CsPd2AuS4 (cesium palladium gold sulfide) (Cmmm) by r2SCAN+rVV10 => volume 27.1 Å³/atom
Na3Co2SiO6 (C2/m) by r²SCAN => volume 9.8 Å³/atom
KB2H7 (C2) by DD-r2SCANH => theoretical band gap 9.94 eV
RbPbVO4 (rubidium lead vanadium oxide) (P2_1/m) by r²SCAN => magnetic moment 0.00 μB/atom
LuGeSi (I41/amd) by GGA-PBE => volume 19.4 Å³/atom
L12 MnNi3, transition: Curie by PBE linear response => Curie-Weiss temperature by linear response 1040 K
Gd6AlSb2 (gadolinium aluminum antimonide) (P-62m) by GGA-PBE => magnetic moment 5.32 μB/atom
Fe2O3·5H2O (C2) by r2SCAN+rVV10 => volume 8.5 Å³/atom
TmZrPd4Sn2 intermetallic (P4/mmm) by GGA-PBE => formation energy -0.81 eV/atom
CaTiN2 (calcium titanium nitride) (P4/nmm) by r²SCAN => volume 13.4 Å³/atom [observed: CaTiN2 (Pmmn): volume 13.41 Å³/atom (293 K, diffraction)]
Ca4FeO5 (calcium iron oxide) (R-3m) by r2SCAN+U+rVV10 => energy above competing phases 22 meV/atom
FeGaCl6 (iron gallium chloride) (P2/c) by r2SCAN+U => magnetic moment 0.00 μB/atom